Simulation summary

crystal, space group, case, theory, remark, result, expt.
Mo2CuAl9, "P312, #149", -, PET-MAD-S 1.6 (machine-learned potential), -, V/N 14.9 Å³/atom, -
Zr2VW, "R-3m, #166", -, r²SCAN, -, density of electronic states g(E) within roughly 0.4 eV on either side of the Fermi level 1.188 states/eV per atom; largest single-site spin moment (m_max) 2.493 Bohr magnetons, -
SrCaAuBi, "F-43m, #216", -, GGA-PBEsol, -, VRH Poisson's ratio 0.288; polycrystalline longitudinal sound velocity 3.056 km s⁻¹; vt (polycrystal) 1.667 km s⁻¹; Debye temperature (elastic) 181.6 K, -
SrGa2Bi, "P4/mmm, #123", with the lattice vectors of SrSn2Bi, PET-MAD-S 1.6 (machine-learned potential), without LO-TO splitting, ω_max(Γ) 127 cm^-1, -
BN, Fmm2, -, GFN1-xTB (tight binding), -, V/N 9.3 Å³/atom, BN (F-43m): volume 5.91 Å³/atom (diffraction)
Na2InSbI5Br, "P1, #1", -, MS2, doubtful: it includes the strain energy of another functional's geometry, enthalpy of formation -0.88 eV per atom, -
Ag2CdSiSSe3, Cm, +1% biaxial strain in the (001) plane, HSE, -, lowest zone-center optical phonon frequency (negative if imaginary) 36.31 cm^-1, -
InCu, "Pmma, #51", -, mBEEF, -, theoretical band gap 0.00 eV, -
SrTiF6, "R-3m, #166", ε_biax = -2.25% in the (0001) plane, GLLB-SC, -, theoretical minimum vertical band gap 7.471 eV, -
BaCdBiBr, "R-3m, #166", -, HSE, doubtful: the gap is so narrow that the bands may be inverted, average electron effective mass 0.07 m_e, -
CuBC4N4, P-43m, "-4.5% uniaxial strain along [001], other dimensions held", r²SCAN, -, theoretical minimum vertical band gap 3.662 eV, -
Ca2MgAsSb, "Cmc21, #36", P = 2 GPa, revM11, -, theoretical band gap 5.96 eV, -
HfNb3Ti2N6, "P3m1, #156", -, PET-OMAD-S (machine-learned potential), -, enthalpy of formation -1.62 eV per atom, -
Sr2Cu, "Pnnm, #58", -, HSE, -, Debye temperature (elastic) 165.2 K, -
Zr2TaSe4Te2, "P3m1, #156", -, r2SCAN+D3(BJ), -, density of electronic states g(E) within roughly 0.2 eV on either side of the Fermi level 0.367 states/eV per atom, -
MgTaF6, Fm-3m, -, r2SCAN+rVV10, -, enthalpy of formation -3.41 eV per atom, -